DFT results

Formula & Symmetry & Case & Functional & Remark & Result & expt. \\
\hline
BaIrF6 & R-3m & - & revTPSS & doubtful: it includes the strain energy of another functional's geometry & energy of formation -2.4 eV/atom & - \\
tetragonal AlZn2Rh & I-4m2 & - & DFT-PBEsol & - & density of states within about 0.2 eV of the Fermi level 0.331 states/eV per atom; mean Fermi velocity 5.929 10⁵ m/s; shear modulus (Hill average) 67.13 GPa; Young's modulus (Hill average) 175.9 GPa; elastic constant C11 207.2 GPa; elastic constant C12 158.7 GPa & - \\
monoclinic AuCuTlRbI4 & C2 & - & WC & - & computed band gap 2.5 eV & - \\
rhombohedral Ba2PI & R-3m & - & DFT-PBEsol & - & lowest optical phonon at the zone centre (negative if imaginary) 57.51 cm⁻¹; mean lattice thermal conductivity at 300 K 1.627 W/(m K); lattice thermal conductivity across the c axis at 300 K 1.843 W/(m K); lattice thermal conductivity along the c axis at 300 K 1.194 W/(m K); mean lattice thermal conductivity at 300 K with a single isotope of each element 1.629 W/(m K) & - \\
hexagonal NbYN2 & P63/mmc & - & hybrid DFT (HSE06) & - & computed smallest direct gap 0.738 eV & - \\
tetragonal SnZnNiCo & I-4m2 & using the CoNiZnGe cell parameters & DFT (r2SCAN) & - & density of states within about 0.2 eV of the Fermi level 0.491 states/eV per atom; mean Fermi velocity 4.891 10⁵ m/s; largest spin moment on one atom 0.000 μB & - \\
monoclinic Sr4BaN2Te2 & C2/m & - & DFT (r2SCAN) & doubtful & hole mass (harmonic mean over directions) 1.890 m_e & - \\
SbSBr & C2/m & at 4 GPa & DD-r²SCANH & - & computed band gap 2.1 eV & SbSBr (Pnma) at ambient pressure: optical gap 2.2 eV (approximate, light absorption) \\
tetragonal SnCu2Mg2Sb & P-4m2 & - & PET-OMAD-S (machine-learned potential) & - & shear modulus (Hill average) 38.63 GPa; Young's modulus (Hill average) 97.75 GPa; highest zone-centre vibration of the computed cell 242.6 cm⁻¹; energy of mixing from MgCuSn and MgCuSb in the F-43m structure -1.470 meV/atom; Poisson's ratio (Hill average) 0.265; longitudinal speed of sound in a polycrystal 4.509 km/s & - \\
cubic RhNbGe & F-43m & - & RS-DDH & - & computed smallest direct gap 1.272 eV & - \\
monoclinic Sb2SO6 & C2/c & biaxially strained by -1.5% in the (010) plane & DFT (r2SCAN) & - & computed smallest direct gap 3.760 eV & - \\
α-MoTe2 & - & +1% strain applied along the [0001] axis & hybrid DFT (HSE06) & - & computed smallest direct gap 1.422 eV & MoTe2 (P63/mmc): smallest direct gap 1.06 eV (roughly, as the A exciton's energy, at an unstated temperature, by spectroscopic ellipsometry, on exfoliated multilayer flakes) \\
rocksalt PbSe & Fm-3m & +2.4% biaxial (110) strain at constant perpendicular cell length & DFT-PBEsol & - & computed band gap 0.2 eV & unstrained PbSe (cubic, Fm-3m): band gap 0.28 eV \\
rhombohedral ScAsS3 & R3c & - & hybrid DFT (HSE06) & - & computed band gap 2.6 eV & - \\
monoclinic AlB3N4 & Pm & -1.5% strain applied along the [001] axis & HSE06+BSE & - & refractive index at 589 nm with excitons 2.344 & - \\
Cd2HgZn2Se5 & R3m & - & DFT-PBEsol & - & lowest optical phonon at the zone centre (negative if imaginary) 21.94 cm⁻¹; mean lattice thermal conductivity at 300 K 1.848 W/(m K) & - \\
cubic Mo & Fd-3m & - & rSCAN & - & density of states within about 0.2 eV of the Fermi level 1.373 states/eV per atom & - \\
Sb2S3 & P21/c & +1.6% biaxial strain in the (010) plane, other dimensions held & r²SCAN+D3(BJ) & - & energy relative to the unstrained cell 2.969 meV/atom; mean in-plane stress, positive in tension 1.101 GPa & - \\
tetragonal CoGe2 & I4/mcm & - & hybrid DFT (HSE06) & - & density of states within about 0.4 eV of the Fermi level 0.278 states/eV per atom & - \\
monoclinic ScYRb2Se4 & P2/m & under uniaxial strain of +2.4% in the [001] direction, other dimensions fixed & DFT (r2SCAN) & - & energy relative to the unstrained cell 3.788 meV/atom; uniaxial stress, positive in tension 1.685 GPa & - \\
hexagonal CdSe & - & +0.75% strain applied along the [11-20] axis & DFT (LDA) & - & energy relative to the unstrained cell 0.217 meV/atom; uniaxial stress, positive in tension 0.337 GPa & - \\
hexagonal LiRbO2 & P63/mmc & - & DFT (r2SCAN) & without LO-TO splitting & top optical phonon 884 cm-1 & - \\
hexagonal Zr2Hf & P6/mmm & - & hybrid DFT (HSE06) & - & volume 23 Å³/atom & - \\
BeZn7S5Se3 & P3m1 & - & DFT-PBEsol & - & volume 20 Å³/atom & - \\
orthorhombic AlRhRuMo5 & Pmm2 & - & DFT-PBEsol & doubtful & density of states within about 0.2 eV of the Fermi level 0.437 states/eV per atom & - \\
Ag2RuBr6 & Fm-3m & - & LAK & not the ground state & density of states within about 0.2 eV of the Fermi level 0.443 states/eV per atom; spin polarisation near the Fermi level -100 %; largest spin moment on one atom 1.415 μB & - \\
ScSnSbTe4 & R3m & +2% uniaxial strain along [0001] & rVV10 & - & volume 33 Å³/atom & - \\
tetragonal SnCuPd2 & I4/mmm & - & DFT-PBEsol & - & volume 15 Å³/atom & - \\
triclinic Au2BaSiTe3Se & P1 & under uniaxial strain of +1.6% in the [100] direction, other dimensions fixed & DFT-PBEsol & - & lowest optical phonon at the zone centre (negative if imaginary) 22.16 cm⁻¹ & - \\
cubic Ni3Mo & Pm-3n & - & PET-OMAD-S (machine-learned potential) & - & volume 12 Å³/atom & Ni3Mo (Pmmn): volume 11.90 Å³/atom (diffraction) \\
MgVI4 & R-3m & +3.6% uniaxial strain along [11-20], other dimensions held & HSE06+D3(BJ) & doubtful: the k-points may have missed a band edge, or a crossing of bands & computed band gap 3.5 eV & - \\
monoclinic Ag2K2CsH5 & C2/m & using the CsK2Na2H5 cell parameters & DFT (r2SCAN) & - & lowest optical phonon at the zone centre (negative if imaginary) -39.51 cm⁻¹ & - \\